Formula & Space group & Case & Functional & Remark & Result & experiment \\
\hline
NbVIr$_{6}$ & #187 & - & AM05 & - & mean density of states in a window of roughly ±0.4 eV centred on E$_{F}$ 0.459 states/eV per atom; mixing energy relative to VIr$_{3}$ and NbIr$_{3}$ in the P63/mmc structure 21.85 meV/atom & - \\
ordered Lu$_{2}$Sn$_{0.5}$Ge$_{0.5}$Te & #82 & - & LDA & doubtful: it includes the strain energy of another functional's geometry & mixing energy relative to Lu$_{2}$GeTe and Lu$_{2}$SnTe in the I$\bar{4}$2d structure 0.063 meV/atom & - \\
(110)-oriented Y$_{3}$PdCu$_{2}$ surface & #123 & film thickness 4.9 Å & HSE06 & doubtful: it includes the strain energy of another functional's geometry & surface energy per unit area 1.02 J/m^2 & - \\
(010)-oriented ordered Mg$_{0.4}$Zn$_{0.6}$S$_{0.2}$Se$_{0.8}$ surface & #44 & film thickness 8.1 Å & HSE06 & - & computed electronic band gap 3.14 eV & - \\
(11$\bar{2}$0)-oriented Ti$_{2}$SnN surface & #160 & film thickness 9.2 Å & HSE06 & - & E$_{vac}$ − E$_{F}$ 3.58 eV & - \\
MgCd4Se5 & I-4 & - & PBEsol & - & θ$_{D}$ from the mean sound velocity 189.6 K & - \\
(010)-oriented YSc$_{5}$P$_{6}$ surface & #12 & film thickness 16.9 Å & r2SCAN & - & surface energy per unit area 1.68 J/m^2 & - \\
MgRuIrSn & #216 & - & SCAN+rVV10 & - & mean density of states in a window of roughly ±0.4 eV centred on E$_{F}$ 0.434 states/eV per atom & - \\
barite-type barium chromate(VI) & - & - & rMS-RPBEl & - & computed min. direct gap 3.311 eV & band gap 2.63 eV (powder, UV-visible diffuse reflectance) \\
SrMg$_{2}$PtIn & #107 & Hg$_{In}$, 1 in every 5 substituted & HSE06 & - & substitutional energy -0.26 eV & - \\
W & Pm-3n & (311) surface, 4.4 Å film & HSE06 & - & mean density of states in a window of roughly ±0.2 eV centred on E$_{F}$ 0.609 states/eV per atom & - \\
(10$\bar{1}$1)-oriented Zr$_{2}$N$_{2}$Se surface & #194 & film thickness 6.1 Å & PBEsol & - & electron affinity (EA) 4.99 eV & - \\
orthorhombic-II zirconium(IV) oxide & - & - & r2SCAN & - & V/N 10.1 Å³/atom & ZrO2 (P21/c): volume 11.88 Å³/atom (diffraction) \\
(010)-oriented titanium orthosilicate surface & #65 & film thickness 12.6 Å & HSE06 & - & electron affinity (EA) 6.15 eV & - \\
(010)-oriented Cd$_{2}$ZnSe$_{3}$ surface & #44 & film thickness 6.3 Å & LDA & - & IP 5.61 eV & - \\
Mg$_{2}$Zn$_{6}$Sn$_{4}$SO$_{15}$ & #8 & - & DD-RSH-CAM & - & computed largest gap near E$_{F}$ 3.770 eV; computed HOMO-LUMO gap 3.770 eV & - \\
tetragonal Cu$_{3}$AsS$_{4}$ & - & Au$_{As}$, 1 in every 4 substituted & r2SCAN & - & mean density of states in a window of roughly ±0.4 eV centred on E$_{F}$ 0.376 states/eV per atom & - \\
CoNiCu$_{2}$ & #187 & Zn$_{Cu}$ (next to 6 Cu and 6 Ni), dopant: Zn, 25% & MGGAC & - & mean density of states in a window of roughly ±0.4 eV centred on E$_{F}$ 0.580 states/eV per atom; spin polarization near E$_{F}$ -35.33 %; total spin magnetic moment of the cell 4.353 Bohr magnetons; maximum local spin moment 1.993 Bohr magnetons & - \\
Zr$_{3}$RuRh$_{2}$ & #164 & Sc$_{Zr}$ (next to 5 Rh and 3 Ru), 1 in every 18 substituted & r2SCAN+D3(BJ)+SOC & - & mean density of states in a window of roughly ±0.4 eV centred on E$_{F}$ 0.799 states/eV per atom & - \\
ordered Zn$_{0.2}$Cd$_{0.8}$Se$_{0.2}$S$_{0.8}$ & #1 & - & HSE06 & - & energy at which optical absorption first reaches 10 per micrometre 3.780 eV; reflectance at 589 nm 17.68 %; n(589 nm) 2.451; extinction coefficient κ (λ = 589 nm) 0.011; n(193 nm) 2.772; extinction coefficient κ (λ = 193 nm) 1.255 & - \\
Lu$_{2}$Ir$_{2}$O$_{7}$ pyrochlore & - & - & vdW-DF & - & mean density of states in a window of roughly ±0.4 eV centred on E$_{F}$ 0.461 states/eV per atom & - \\
half-Heusler CaAuBi & - & Ag$_{Ca}$, 1 in every 8 substituted & SOGGA & - & mean density of states in a window of roughly ±0.4 eV centred on E$_{F}$ 0.163 states/eV per atom & - \\
L12 FePt$_{3}$ & - & - & r2SCAN & - & mean density of states in a window of roughly ±0.4 eV centred on E$_{F}$ 0.795 states/eV per atom; spin polarization near E$_{F}$ -32.07 %; maximum local spin moment 3.580 Bohr magnetons; orbital magnetic moment of the most magnetic element 0.068 Bohr magnetons & ordered moment 3.3 μB (Cu3Au type, for Fe, atomically ordered, neutron diffraction) \\
MgNiZn$_{11}$ & #2 & V$_{Zn}^{0}$ (next to 2 Mg, 1 Ni and 9 Zn), cell size N$_{atoms}$ = 26 & r2SCAN & - & mean density of states in a window of roughly ±0.4 eV centred on E$_{F}$ 0.284 states/eV per atom & - \\